Simulation summary

We ran r2SCAN on Hf<sub>2</sub>MnSi<sub>2</sub> (P4/mbm) and found that its bulk elastic modulus is 142 GPa. When LiCl (P63mc) is calculated with r2SCAN, the ΔE (rock salt − this phase) is -1 meV atom⁻¹. We ran r2SCAN on CaIr<sub>3</sub> (Pm-3m) and found that its mean atomic volume is 15.9 A^3/atom. We ran r2SCAN on FeSbTe (P21/c) and found that its formation energy is -0.01 eV atom⁻¹. We ran r2SCAN on OsAl<sub>2</sub> (I4/mmm) and found that its formation energy is -0.63 eV atom⁻¹. We ran the RPA on formation and cohesion (on r2SCAN's orbitals) on monoclinic Nb<sub>6</sub>C<sub>5</sub> and found that its RPA atomization energy per atom is 7.74 eV atom⁻¹ and its RPA-calculated E<sub>form</sub> is -0.72 eV atom⁻¹. When Rb<sub>2</sub>LiVS<sub>4</sub> (Fddd) is calculated with r2SCAN+rVV10, the mean atomic volume is 27.1 A^3/atom. Experimentally, it has a volume of 27.53 Å³/atom (diffraction). We ran r2SCAN on ZnAlSbTe (R3m) and found that its magnetic moment per atom is 0.00 Bohr magnetons per atom.